Calculated properties

Si<sub>2</sub>Se [Pmmn] / optB86b-vdW / V/N: 22.0 Å³/atom
K<sub>3</sub>Tl<sub>4</sub>Te<sub>4</sub> [Immm] / r2SCAN, from the optical spectrum / free-carrier plasma energy: 2.29 eV
NiAuGa4 [P4/mmm] / DFT (r2SCAN) / magnetization M: 0.00 Bohr magnetons per atom
RaSi<sub>2</sub>O<sub>5</sub> [C2/c] / DFT (r2SCAN) / vertical energy gap from the conduction band edge to the next band up: 1.35 eV / smallest separation ΔE<sub>min</sub> to the next band for near-edge hole states: 0.00 eV / smallest principal effective mass of holes: 4.93 m_e / absolute VBM offset between spin channels: 0.00 eV / energy separation between the highest and second-highest valence bands at the VBM k-point: 0.17 eV
Ba<sub>4</sub>FeTaO<sub>8</sub> [Cmmm] / r2SCAN+U / r2SCAN+U BTE phonon MFP at 50% thermal conductivity accumulation at room temperature: 41.3 nm / four-phonon scattering fraction for heat-carrying modes at room temperature from the Boltzmann transport equation with r2SCAN+U: 7.0 %
Fe<sub>13</sub>Co<sub>2</sub> [C2/m] / DFT (r2SCAN) / density: 8.07 g/cc / energy relative to the most stable decomposition products: 7 meV per atom / cohesive energy of the solid: 4.74 eV/atom / density of states at the Fermi level: 0.67 per eV per atom
TlYSe<sub>4</sub> [P4/nbm] / hybrid DFT (HSE06) / κ<sub>lat</sub> (a axis, 300 K, HSE06 BTE): 1.41 W/m·K / HSE06-BTE κ<sub>l</sub> ∥ b at room temperature: 1.41 W/m·K / lattice thermal conductivity along the c axis at room temperature (BTE, HSE06): 0.46 W/m·K / HSE06 BTE mean free path Λ<sub>50</sub> at 50% thermal conductivity accumulation at room temperature: 5.8 nm / HSE06-BTE average κ<sub>lat</sub> at room temperature with no isotope scattering: 1.10 W/m·K / relative contribution of four-phonon processes to the scattering of heat-carrying modes at room temperature, from the Boltzmann transport equation with HSE06: 17.3 %
La2Co2Cl [P-6m2], (0001) surface / DFT (r2SCAN) / surface formation energy: 0.37 J/m2
Ba3V4O13 [C2/c] / r2SCANh / ε(0): 9.6 [experimental value: static permittivity 9.6 (polycrystal, microwave dielectric measurement)]
La<sub>3</sub>PtSi<sub>2</sub> [Pnma] / DFT-PBEsol / magnetization M: 0.00 Bohr magnetons per atom
Ca<sub>2</sub>BiVO<sub>6</sub> [Cmc2<sub>1</sub>] / r2SCAN+U / K<sub>0</sub>: 69 GPa
stannite Cu2ZnSiTe4 [I-42m] / AMSET without the carriers' screening of phonons (r2SCAN's bands fitted to HSE06's, with spin-orbit coupling) / fraction of hole scattering due to polar phonons in the pure crystal at 600 K: 89 % / ratio of the maximum p-type power factor along the best axis to the worst-axis power factor at the same carrier concentration (AMSET, 600 K): 1.1 / doping-optimised p-type AMSET power factor along the most favourable axis at 600 K: 31.5 μW/(cm K²) / AMSET electrical conductivity at 600 K for a hole concentration of 10¹⁹ cm⁻³: 148 S/cm / AMSET-calculated mobility at 600 K for a hole concentration of 10¹⁹ cm⁻³: 92 cm²/(V s)
Li<sub>5</sub>Ca<sub>3</sub>Ag<sub>2</sub> [P4/mbm] / anisotropic Eliashberg theory in r2SCAN / T<sub>c</sub> (anisotropic Eliashberg, r2SCAN, any SOC correction included): 0.0 K
Ag2HgSnTe4 [I-42m, tetragonal] / r2SCAN+rVV10 / magnetization M: 0.00 Bohr magnetons per atom
CaNdAlO<sub>4</sub> [Cmcm] / r2SCAN+rVV10 (remark: 4f moments left out) / magnetization M: 0.00 Bohr magnetons per atom
Zn<sub>3</sub>BeSe<sub>4</sub>(11-20) [R3m] / DFT (r2SCAN) / ionization potential: 6.01 eV
scheelite-type SrMoO<sub>4</sub> [I4<sub>1</sub>/a] / DFT (r2SCAN) / phononic thermal conductivity κ<sub>ph</sub> parallel to the crystallographic a axis at room temperature from the BTE at the r2SCAN level: 3.88 W/m·K / b-axis lattice thermal conductivity at room temperature from the Boltzmann transport equation with r2SCAN: 3.88 W/m·K / lattice contribution to the c-axis thermal conductivity at room temperature from Boltzmann transport theory at the r2SCAN level: 3.32 W/m·K / phonon mean free path at which the normalized cumulative κ<sub>L</sub> reaches 0.5 (BTE with r2SCAN, T = 300 K): 16.6 nm / isotopically pure average lattice thermal conductivity at room temperature (r2SCAN, BTE): 3.74 W/m·K / 4-phonon to total scattering rate ratio for heat-carrying modes (phonon BTE, r2SCAN, 300 K): 7.7 % [experimental value: thermal conductivity 4.2 W/(m K) (in the basal plane, 300 K), thermal conductivity 4.2 W/(m K) (tetragonal, single crystal, along c, 300 K)]
Mg2Pd2Ga [Immm] / DFT (r2SCAN) / magnetization M: 0.00 Bohr magnetons per atom
Sc6FeCu5 [Immm] / DFT (r2SCAN) / V/N: 16.8 Å³/atom
LiGdCuTe<sub>4</sub>(001) [P4/nmm] / DFT (r2SCAN) / surface formation energy: 0.05 J/m2
Mn<sub>2</sub>VO<sub>5</sub> [Pnma], temperature: 300 / r2SCAN+U (remark: without scattering by spins) / lattice thermal conductivity along the most conductive direction at room temperature (BTE, r2SCAN+U): 3.09 W/m·K / κ<sub>l</sub>,avg (300 K, isotopically pure, BTE, r²SCAN+U): 2.48 W/m·K / lattice thermal conductivity along the a axis at room temperature from the Boltzmann transport equation with r2SCAN+U: 2.30 W/m·K / b-axis κ<sub>L</sub> at room temperature from the phonon BTE with r2SCAN+U: 3.09 W/m·K / lattice thermal conductivity along the c axis at room temperature (BTE, r2SCAN+U): 2.04 W/m·K
orthorhombic LaTiO<sub>3</sub>(101) [Pnma] / DFT (r2SCAN) / work function: 2.70 eV
wadsleyite (Mg2SiO4) [Imma], element: O / r2SCAN, with a core hole / average O 1s binding energy (core-hole method): 529.13 eV / range of O 1s core-level binding energies across sites: 2.56 eV
CrO(PO4) [P4/n] / r2SCAN+U+rVV10 / magnetization M: 0.14 Bohr magnetons per atom